DFT results

Q: What does PET-OMAD-S (machine-learned potential) give for zinc blende gallium(III) antimonide?
A: The G$_{Hill}$ is 26.04 GPa, the E$_{VRH}$ is 66.15 GPa, the stiffness matrix element C11 is 70.71 GPa, the stiffness matrix element C12 is 36.60 GPa, the stiffness matrix element C44 is 34.59 GPa and the Poisson's ratio (Voigt–Reuss–Hill average) is 0.270.
Experiment gives it a shear modulus of 34.2 GPa (isotropic average of measured elastic constants), a Young's modulus of 88 GPa (zincblende, isotropic polycrystal average), a C11 of 88.4 GPa (at 298 K, from ultrasonic wave velocities), a C12 of 40.3 GPa (at 298 K, from ultrasonic wave velocities), a C44 of 43.2 GPa (cubic) and a Poisson's ratio of 0.3 (sphalerite).

Task: estimate the TPSS result for hafnium orthosilicate (No. 4).
Answer: calculated E$_g$ (direct) 5.086 eV

Q: What does hybrid DFT (HSE06) give for Hf$_3$GeO$_8$ (No. 115)?
A: The calculated band gap is 2.5 eV.

Q: What does rigid-ion Morse (force field) give for zirconium oxide (No. 137) (biaxially strained by -1.2% in the (001) plane) (remark: doubtful)?
A: The lowest zone-centre optic mode frequency (negative when imaginary) is 460.6 cm-1.

Q: What does DFT (LDA) give for TaNbS$_2$Se$_2$ (No. 187) (remark: doubtful: it includes the strain energy of another functional's geometry)?
A: The E$_f$ is -1.0 eV/atom.

Q: What does PET-OMAD-S (machine-learned potential) give for Pt$_3$Zn$_3$Sn$_2$ (No. 25)?
A: The E$_f$ is -0.3 eV/atom.

Task: estimate the hybrid DFT (HSE06) result for Pb$_2$SnSe$_3$ (No. 164) (under an applied pressure of 2 GPa).
Answer: calculated band gap 0.4 eV
Measurements on Pb2SnSe3 (alloy, Fm-3m) find a band gap of 0.1 eV (film, doped, 2 K, infrared Landau-level magneto-spectroscopy).

Task: estimate the EAM (force field) result for Co2Cu (I4/mcm).
Answer: volume 12 Å^3/atom

Q: What does DFT (PBE) give for Mn$_2$PtNi$_5$ (No. 47) (under uniaxial strain of +2% in the [100] direction, other dimensions fixed)?
A: The average DOS within approximately ±0.2 eV of the Fermi level is 1.028 states/eV per atom, the spin polarization ratio near the Fermi energy is 10.21 % and the largest on-site spin moment is 3.274 Bohr magnetons.

Q: What does GFN1-xTB (tight binding) give for CdZnGa$_4$O$_8$ (No. 12) (biaxially strained by -0.5% in the (001) plane)?
A: The strain energy per atom is 0.305 meV atom⁻¹ and the mean biaxial stress (tension positive) is -0.867 GPa.

Q: What does MACE-MPA-0 (machine-learned potential) give for Ta$_2$Al$_3$C$_4$ (No. 194)?
A: The E$_f$ is -0.3 eV/atom.

Task: estimate the DFT (PBE) result for ScBN$_2$ (No. 123).
Answer: stiffness matrix element C13 133.0 GPa, stiffness matrix element C33 334.5 GPa and stiffness matrix element C44 113.0 GPa